Measurements on BiSeI (Pnma) find a formation enthalpy of -102.4 kJ/mol (powder, 298 K, EMF with an ionic-liquid electrolyte). PET-OMAD-S+D3(BJ) (machine-learned potential) gives BiSeI (C2/m) an E_form of -0.60 eV atom⁻¹.